At the GGA-PBEsol level, a (110) film of GaAs (about 8 Å thick, with N for the outermost As) shows an ionization energy of 5.0 eV.
According to HSEsol, the (010) facet of Sc₃AlN₄ (C2/m) (7.7 Å thick layer) has an ionization energy of 4.0 eV.
According to HSE06, the (001) facet of rock-salt PbTe (Fm3̄m) (16.1 Å thick layer) has an ionization energy of 4.8 eV. Experimentally, PbTe (Fm-3m) has an ionisation energy of 5 eV (photoemission threshold).
At the LDA level, the (010) facet of SnGeTe₂ (Cm) (4.3 Å thick layer) shows an ionization energy of 4.6 eV.
According to HSE06@PBE, a (110) film of ZnSnSb2 (about 9 Å thick) has an ionization energy of 4.7 eV.
According to GGA-PBEsol, the (112̄0) facet of InGaAsBi (R3m) (13.2 Å thick layer) has an ionization energy of 4.4 eV.
At the MS2 level, the (001) facet of scheelite-type RbTcO₄ (9.8 Å thick layer) shows an ionization energy of 7.7 eV.
According to HSEsol, the (001) facet of B-Ta₂O₅ (10.7 Å thick layer) has an ionization energy of 9.5 eV.
According to LDA, the (100) facet of Pb₂SnSe₃ (I4/mmm) (4.3 Å thick layer) has an ionization energy of 5.0 eV.
According to HSE06, a 2D slab of SnSSe (C2/m) (2 ML) has an ionization energy of 6.7 eV.
At the PBE+D3(BJ) level, a 2D slab of Ga₃SeS₂ (C2/m) (3 ML) shows an ionization energy of 5.6 eV.
According to GGA-PBEsol, the (0001) surface of SiSn (P63/mmc) (6.9 Å film, hydrogen-capped) has an ionization energy of 4.7 eV.
At the GGA-PBEsol level, the (001) facet of SnGeSi (C2/m) (slab thickness 10.7 Å, H-passivated) shows an ionization energy of 4.2 eV.
At the GGA-PBEsol level, the (101) facet of Ba₃Sc₂O₆ (I4/mmm) (12.1 Å thick layer) shows an ionization energy of 4.3 eV.
At the r²SCAN level, the (010) facet of MgCd₃O₄ (Amm2) (12.9 Å thick layer) shows an ionization energy of 5.6 eV.
According to GGA-PBEsol, the (112̄0) facet of Ga₂NAs (P3m1) (5.4 Å thick layer) has an ionization energy of 5.1 eV.
According to GGA-PBEsol, the (110) facet of CdTe (13.8 Å thick layer) has an ionization energy of 5.3 eV. As measured, it has an ionisation energy of 5.8 eV ((110) face).
According to r²SCAN, the (100) facet of SnSiO₄ (Pmn2₁) (8.9 Å thick layer) has an ionization energy of 6.6 eV.
According to GGA-PBE, the (001) surface of TiO2-II (Pbcn) (7.4 Å film) has an ionization energy of 6.6 eV. When TiO2 (P42/mnm) is measured, the ionisation energy is 7.36 eV (single crystal, (001) face, photoelectron spectroscopy).
At the GGA-PBE level, the (100) facet of InAl₂P₂As (Imm2) (8.0 Å thick layer) shows an ionization energy of 5.6 eV.
At the PBEsol+D3(BJ) level, a 2D slab of Sn₂SSe₃ (Pm) (2 ML) (remark: doubtful) shows an ionization energy of 6.1 eV.
According to HSE06@PBE, the (110) facet of Pb₂SSe (P4/mmm) (9.2 Å thick layer) has an ionization energy of 4.8 eV.
At the HSE06 level, the (0001) surface of α-quartz GeO2 (P3121) (7.5 Å film) shows an ionization energy of 9.5 eV.
At the HSE06@PBE level, the (110) facet of RbAuO (I4/mmm) (7.0 Å thick layer) shows an ionization energy of 4.4 eV.
According to GGA-PBEsol, the (112̄0) facet of InGa₂Al₂As₅ (R3m) (6.1 Å thick layer) has an ionization energy of 5.1 eV.
According to WC, the (112̄0) facet of CaHgF₂I₂ (R3̄m) (5.9 Å thick layer) has an ionization energy of 5.7 eV.
At the WC level, the (100) facet of Cd₂ZnS₂Se (Imm2) (8.1 Å thick layer) shows an ionization energy of 6.0 eV.
At the GGA-PBEsol level, the (110) facet of chalcopyrite MgSiP₂ (4.1 Å thick layer) shows an ionization energy of 5.6 eV.
According to LDA, a 2D slab of ScSb₃Se₂Te₄ (remark: doubtful) has an ionization energy of 4.9 eV.
According to GGA-PBE, the (110) facet of NaNO₂ (Imm2) (12.1 Å thick layer) has an ionization energy of 5.7 eV.
According to RPBE, a 2D slab of BiSbTe₃ has an ionization energy of 5.0 eV.
According to GGA-PBE, the (100) surface of orthorhombic MgSiN2 (Pna21) (5.3 Å film) has an ionization energy of 4.7 eV.